Computed values

At the r²SCAN+rVV10 level, rhombohedral Rb4U3PuSe8 (space group R-3m) shows an atomic volume of 31.9 Å³/atom.
At the r²SCAN level, tetragonal Co3PtAl4 (space group P4/mmm) shows an atomic volume of 12.3 Å³/atom.
At the r²SCAN level, orthorhombic Ta6WRu5 (space group Immm) shows an atomic volume of 15.9 Å³/atom.
At the r²SCAN+rVV10 level, trigonal Cs2GdHoSe4 (space group P-3m1) shows an atomic volume of 32.0 Å³/atom.
According to r²SCAN+U, monoclinic K3Ca2PuO6 (space group C2/m) has an atomic volume of 16.0 Å³/atom.
Experiment gives CsOH·3H2O (P21/c) a volume of 10.76 Å³/atom (diffraction). According to r²SCAN+rVV10, monoclinic CsOH·3H2O (space group P21/c) has an atomic volume of 10.2 Å³/atom.
According to r²SCAN, monoclinic La8Y2Mg (space group C2/m) has an atomic volume of 36.1 Å³/atom.
At the r²SCAN level, monoclinic La2RuAgIn (space group P21/m) shows an atomic volume of 26.2 Å³/atom.
According to r²SCAN, orthorhombic MgNi5B2 (space group Immm) has an atomic volume of 10.4 Å³/atom.
At the r²SCAN level, Ti2FeRu4RhB2 (space group P2/m) shows an atomic volume of 12.4 Å³/atom.
According to r²SCAN, orthorhombic HfTaCo2H6 (space group Amm2) has an atomic volume of 7.3 Å³/atom.
At the r²SCAN+rVV10 level, monoclinic K5NaBr6 (space group C2/m) shows an atomic volume of 33.4 Å³/atom.
According to r²SCAN+rVV10, monoclinic In3NpBr7 (space group Cm) has an atomic volume of 33.9 Å³/atom.
According to r²SCAN+rVV10, C10H10BrNO3S (space group P-1) has an atomic volume of 10.4 Å³/atom.
According to r²SCAN+rVV10, tetragonal La2YBi2 (space group P4/mbm) has an atomic volume of 33.1 Å³/atom.
According to r²SCAN, hexagonal Mg14ZrZn (space group P-6m2) has an atomic volume of 21.9 Å³/atom.
At the r²SCAN+rVV10 level, C12H13CuN3O8 (space group P-1) shows an atomic volume of 9.2 Å³/atom.
According to r²SCAN, tetragonal PdV4S8 (space group I-4m2) has an atomic volume of 17.7 Å³/atom.
At the r²SCAN level, orthorhombic BiRh2O5 (space group Cmcm) shows an atomic volume of 12.1 Å³/atom.
Experimentally, MgTe2 (Pa-3) has a volume of 28.89 Å³/atom (diffraction). According to r²SCAN+rVV10, pyrite-type MgTe2 has an atomic volume of 29.1 Å³/atom.
According to r²SCAN, Na2ZrOsO6 (space group Fm-3m) has an atomic volume of 12.4 Å³/atom.
At the r²SCAN level, monoclinic CoPd3Cu (space group C2/m) shows an atomic volume of 13.6 Å³/atom.
At the r²SCAN level, orthorhombic Ho3Cu4Sn4 (space group Immm) shows an atomic volume of 20.2 Å³/atom.
When SnS (Pnma) is measured, the volume is 24.54 Å³/atom (diffraction). At the r²SCAN+rVV10 level, alpha-SnS shows an atomic volume of 24.5 Å³/atom.
At the r²SCAN level, tetragonal KPt4B4 (space group I4/m) shows an atomic volume of 13.8 Å³/atom.
According to r²SCAN+rVV10, orthorhombic AlAsS4 (space group P222) has an atomic volume of 25.6 Å³/atom.
According to r²SCAN, La2Zn4Ga3Ge (space group P-4m2) has an atomic volume of 19.6 Å³/atom.
At the r²SCAN level, tetragonal Au4ZnBi (space group P4/mmm) shows an atomic volume of 19.0 Å³/atom.
According to r²SCAN, Ba2PuO2(PO4)2 (space group C2/m) has an atomic volume of 15.6 Å³/atom.
According to r²SCAN, Ca2CmNbO6 (space group Pc) has an atomic volume of 13.3 Å³/atom.
At the r²SCAN+rVV10 level, monoclinic Y6GaTe5 (space group C2/m) shows an atomic volume of 28.6 Å³/atom.
According to r²SCAN, Ti4NiPd (space group P4/mmm) has an atomic volume of 15.2 Å³/atom.